DFT results

## ZrTi2Se6 (C2/m)
r2SCAN+rVV10 results
plasma frequency: 0.76 eV
rms Fermi velocity: 2.66 ×10⁵ m/s
resistivity times mean free path: 253 ×10⁻¹⁶ Ω m²
lowest plasma frequency: 0.30 eV
highest plasma frequency: 0.91 eV
resistivity times mean free path along best axis: 186 ×10⁻¹⁶ Ω m²

## B20-type GeMn
r²SCAN results
largest spin moment within a sphere: 3.19 μB
best other order less best altermagnet: -82 meV per magnetic atom
experimental value: ordered moment 1.81 μB (for Mn, in a model of a helix of constant moment, at 1.8 K, by neutron diffraction, on a powder)

## tetragonal In₂YZn₂ (I4/mmm)
r²SCAN results
resistivity times mean free path along worst axis: 32.4 ×10⁻¹⁶ Ω m²

## orthorhombic F₄K₂Sn (Fdd2)
r²SCAN results
electron mass (along a): 1.1 m_e
electron mass (along c): 1.3 m_e
electron mass (along b): 1.4 m_e

## monoclinic RbCu₂(SO₄)₂(OH)·H₂O (Cm)
r2SCAN+U results
volume: 11 Å³ per atom

## rhombohedral CoFe₄Ge₂ (R-3m)
r²SCAN results
electrons per atom (filled shells, Ge 4p): 3.2
band centre from the Fermi level (filled shells, Ge 4p): -4.61 eV

## tetragonal Cs₂FeO₄Tl (I-4)
r2SCAN+U results
largest spin moment within a sphere: 3.73 μB

## ScSnTe3 (P21/m)
r2SCAN+rVV10 results
states at the Fermi level: 0.36 per eV per atom

## triclinic C₂₁H₁₄N₂OS (P-1)
r2SCAN+rVV10 shifted to the HSE06 gap results
refractive index at 589 nm (at 28° from a): 1.79
refractive index at 589 nm (at 41° from b): 1.99
refractive index at 589 nm (at 40° from c): 2.04

## triclinic C₁₀H₁₄Cd₂Cl₄CuN₄O₈ (P-1)
r2SCAN+rVV10 results
mean Bader basin volume (Cl): 31.5 Å³

## BaNi8As4 (I4/m)
r²SCAN results
bulk modulus: 129 GPa

## triclinic BaCdO₇P₂ (P-1)
r²SCAN results
mean electron mass: 0.56 electron masses